Task: estimate the DD-r2SCANH result for monoclinic C<sub>9</sub>H<sub>3</sub>Cl<sub>2</sub>NO<sub>2</sub>S (C2/c).
Answer: calculated minimum vertical band gap 5.210 eV

Task: estimate the PBEsol result for orthorhombic MnCo<sub>2</sub>Zn<sub>3</sub> (Cmmm).
Answer: volume per atom 12.0 Å³ per atom

Q: What does SevenNet-l3i5 (machine-learned potential) give for BaCaRuInO6 (F-43m) (remark: not the ground state; without LO-TO splitting)?
A: The highest optical phonon frequency at Γ is 777 cm⁻¹.

Q: What does mBJ give for tetragonal MgSc<sub>2</sub>SiN<sub>4</sub> (I-42m) (on the lattice of MgGa2SiN4)?
A: The average electron effective mass is 0.91 mₑ.

Q: What does HSE06 give for orthorhombic TaAsSe (Immm) (on the lattice of TaAsTe)?
A: The DOS within ~0.2 eV of E<sub>F</sub> is 0.311 states/eV per atom.

Task: estimate the HSEsol result for Ta5WMo6 (Immm).
Answer: calculated bandgap energy 0.00 eV

Q: What does PBEsol+DMFT give for Ni2Ga2S5 (P63/mmc)?
A: The largest paramagnetic-state d-shell local moment at long times is 0.332 μB, the maximum instantaneous local moment of a d shell is 1.126 μB and the QP mass enhancement is 1.600.

Task: estimate the LDA result for tetragonal La<sub>2</sub>CoIn<sub>8</sub> (P4/mmm) (remark: doubtful: it includes the strain energy of another functional's geometry).
Answer: ΔH<sub>f</sub> -0.40 eV per atom

Task: estimate the WC result for orthorhombic SiO<sub>2</sub> (P2<sub>1</sub>2<sub>1</sub>2<sub>1</sub>) (+1% biaxial strain in the (001) plane).
Answer: calculated minimum vertical band gap 6.239 eV
When unstrained SiO2 (P42/mnm) is measured, the optical gap is 8.75 eV (single crystal, 290 K, optical absorption threshold).

Task: estimate the LDA result for tetragonal Pd<sub>8</sub>Te (I4/mmm).
Answer: DOS within ~0.2 eV of E<sub>F</sub> 1.093 states/eV per atom

Task: estimate the SevenNet-0 (machine-learned potential) result for triclinic ordered LiCNSe<sub>0.5</sub>S<sub>0.5</sub> (P1) (P1 order with 67% unlike pairs).
Answer: incompressibility 11 GPa

Task: estimate the r²SCAN result for Zn3Pb5Se4Te4 (Cm) (on the lattice of Zn3Hg5Se4Te4).
Answer: strong-absorption onset (α = 10 μm⁻¹) 1.307 eV, reflectance at 589 nm 41.68 %, n(589 nm) 4.197, imaginary refractive index (589 nm) 1.333, n(193 nm) 1.313 and imaginary refractive index (193 nm) 1.949

Task: estimate the PBEsol result for rhombohedral NaCN (R3m) (remark: doubtful).
Answer: hole effective mass (harmonic mean over directions) 5.608 mₑ

Q: What does OFR2 give for Nb2PtNi3 (Pmm2)?
A: The DOS within ~0.2 eV of E<sub>F</sub> is 0.708 states/eV per atom.

Task: estimate the HSE06 result for orthorhombic CaAlF<sub>5</sub> (Immm) (on the lattice of CaCoF5).
Answer: calculated bandgap energy 8.92 eV

Task: estimate the r²SCAN result for tetragonal YTiNbIr<sub>2</sub> (I-4m2).
Answer: a-axis length 4.347 Å, c-axis length 10.49 Å, D<sub>calc</sub> 10.29 g/cm³ and ⟨d<sub>NN</sub>⟩ 2.710 Å

Q: What does GW (G0W0 from HSE06) give for hexagonal CsScTe<sub>2</sub> (P6<sub>3</sub>/mmc) (on the lattice of RbScTe2)?
A: The calculated bandgap energy is 2.01 eV.

Task: estimate the LDA result for orthorhombic Pb<sub>2</sub>GeHgTe<sub>4</sub> (Cmmm).
Answer: volume per atom 29.6 Å³ per atom

Task: estimate the r2SCAN+D3(BJ) result for monoclinic HI<sub>3</sub> (P2<sub>1</sub>/m).
Answer: calculated bandgap energy 0.82 eV

Q: What does HSE06 give for trigonal Ni<sub>5</sub>AgIn<sub>9</sub> (P31m)?
A: The ΔH<sub>f</sub> is -0.21 eV per atom.

Q: What does rev-vdW-DF2 give for monoclinic NaTlBr<sub>2</sub>Cl<sub>2</sub> (Cm)?
A: The ΔH<sub>f</sub> is -1.13 eV per atom.

Q: What does PET-OMat-S (machine-learned potential) give for CuAl8 (I4/mmm) (remark: without LO-TO splitting)?
A: The highest optical phonon frequency at Γ is 304 cm⁻¹.

Q: What does r²SCAN give for tetragonal Fr<sub>2</sub>AsOF<sub>5</sub> (I4mm) (at 1.5 GPa)?
A: The average electron effective mass is 0.67 mₑ.

Task: estimate the PBEsol result for monoclinic Sn<sub>3</sub>Pb<sub>3</sub>STe<sub>5</sub> (Cm).
Answer: ΔH<sub>f</sub> -0.34 eV per atom